First-principles data

compound, symmetry, functional, result, experimental value
BaTiS3, P21, DFT-HSE06, computed minimum direct band gap 0.72 eV, "BaTiS3 (quasi-1D hexagonal, P63cm): band gap 0.35 eV (polarised infrared transmission)"
Ag2RaGeS4, I-42m, DFT-HSE06, computed minimum direct band gap 2.38 eV, -
CsAuP, Cmce, DFT-HSE06, computed minimum direct band gap 1.97 eV, -
KNbO3, Ima2, DFT-HSE06, computed minimum direct band gap 5.02 eV, -
Bi2Th3O7Se2, P-3m1, r²SCAN+rVV10, computed minimum direct band gap 1.55 eV, -
Ca3Al2O6, R-3c, r²SCANh, computed minimum direct band gap 6.43 eV; density 3.72 g/cm³, "Ca3Al2O6 (cubic, Pa-3): density 3.06 g/cm³"
KCu3O2, P-3m1, DFT-HSE06, computed minimum direct band gap 2.80 eV, -
Li2CaGeSe4, I-4, HSEsol, computed minimum direct band gap 3.06 eV; density 3.52 g/cm³, -
ZrS2, P-3m1, HSE06+D3, computed minimum direct band gap 2.20 eV; density 4.01 g/cm³, "density 3.82 g/cm³ (hexagonal, theoretical density)"
AgSiAs, R3m, DFT-HSE06, computed minimum direct band gap 1.87 eV, -
Ca3C3Cl2, C2/m, DFT-HSE06, computed minimum direct band gap 2.35 eV, -
Rb2Zn2W3O12, R3, DFT-HSE06, computed minimum direct band gap 5.76 eV, -
tetragonal CsAuCl3 perovskite, -, HSEsol, computed minimum direct band gap 1.58 eV; computed Eg (with SOC) 1.50 eV; density 4.84 g/cm³; energy relative to competing phases -11 meV per atom, -
BaMn2O4, P21/c, r²SCAN+U+rVV10, computed minimum direct band gap 2.52 eV, -
K3SbSe3, R3m, DFT-HSE06, computed minimum direct band gap 2.99 eV; density 3.24 g/cm³; energy relative to competing phases 57 meV per atom, -
BiAsO3, P-1, DFT-HSE06, computed minimum direct band gap 3.23 eV, -
RbBiF6, Fm-3m, PBE0, computed minimum direct band gap 6.70 eV; density 3.03 g/cm³; energy relative to competing phases -97 meV per atom, -
NaTiH5, P4/n, DFT-PBE, computed minimum direct band gap 1.92 eV, -
Rb3LuV2O8, P-3m1, DFT-HSE06, computed minimum direct band gap 5.13 eV, -
Tl3VO4, I-43m, DFT-HSE06, computed minimum direct band gap 3.43 eV, -
NaTl2YF6, Fm-3m, DFT-PBE, computed minimum direct band gap 4.55 eV, -
MnO, P63/mmc, r²SCAN+U, computed minimum direct band gap 1.53 eV, -
NaCeS2, R-3m, DFT-PBE, computed minimum direct band gap 0.15 eV, -
half-Heusler ZrRhSb, -, DFT-HSE06, computed minimum direct band gap 2.49 eV, -